Compound  Symmetry  System  Theory  Calculated electronic band gap [eV]  experimental value
HfZrTaO6  Cmcm  -  MVS  0.00  -
HfAuGa  P-62m  -  AM05  0.00  -
Cs2N3I  P4/mbm  on the lattice of Cs2N3Br  rSCAN  4.48  -
Zr4FeAl2O  P-3m1  on the lattice of Ti4FeAl2O  HSE06  0.00  -
Cd3HgS4  Pmm2  -  r2SCANh  1.59  -
NiPdSn8  C222  -  LDA  0.00  -
tin(IV) sulfide (SnS2)  R-3m  -2.4% uniaxial strain along [1-100]  HSE06+D3  2.00  unstrained SnS2 (CdI2 type, P-3m1): band gap = 2.22 eV (single crystal, 300 K, indirect, allowed transitions, optical absorption)
manganese monogermanide (MnGe)  P6/mmm  spins ferromagnetic  HSE12s  0.00  MnGe (P213): band gap = 0 eV (a metal, no gap)
tetragonal yttrium dicarbide  -  +5.4% shear strain between [100] and [001]  LDA  0.00  unstrained YC2 (CaC2 type (C11a), body-centred tetragonal, I4/mmm): band gap = 0 eV (a metal, no gap)
TiSHCl  R3m  -  HSE06+D3  2.14  -
HgMg7S6Se2  P3m1  -  mBJ  2.27  -
ZnSnSCl2  Cmcm  +1.6% uniaxial strain along [001]  HSE06  3.13  -